First-principles data

Crystal & Space group & Case & Theory & Remark & Result & measured \\
\hline
beta-silicon nitride & - & - & PBE0@PBE & - & theoretical minimum vertical band gap 6.745 eV & Si3N4 (Fd-3m): band gap 5.05 eV \\
ordered GaAs₀.₇₅P₀.₂₅ & P-43m, No. 215 & - & GFN1-xTB (tight binding) & - & longitudinal sound velocity vl (polycrystalline) 4.610 km/s; transverse sound velocity vt of the polycrystalline aggregate 2.501 km/s; θD from elastic constants 289.6 K & - \\
TiNiSi₄(11-20) slab & R-3m, No. 166 & t_film = 5.5 Å & LDA & - & theoretical band gap Eg 0.00 eV & - \\
ordered Sn₀.₅Ge₀.₅Se & P4/mmm, No. 123 & - & rev-vdW-DF2 & doubtful: the cell and its end members may not have kept one structure & mixing energy relative to SnSe and GeSe in the Fm-3m structure 29.39 meV atom⁻¹ & - \\
Ga4Te2SeS & P3m1 & neutral Ga vacancy (site 1 of 4), 32-atom cell & r²SCAN+rVV10 & doubtful & total spin magnetic moment of the cell 0.064 Bohr magnetons; maximum spin magnetic moment on a single atom 0.034 Bohr magnetons & - \\
InGaO₃(0001) slab & R-3, No. 148 & t_film = 19.1 Å & r²SCAN & - & surface energy σ 1.34 J/m^2 & - \\
1T-niobium disulphide & - & free-standing 2D crystal, layer count 1 & LDA (VWN) & - & theoretical band gap Eg 0.00 eV & bulk NbS2 (2H, P63/mmc): band gap 0 eV (a metal, no gap) \\
CsSbWO6 & Imma & - & PET-MAD-S 1.6+D3(BJ) (machine-learned potential) & - & V/N 15.1 Å³/atom & - \\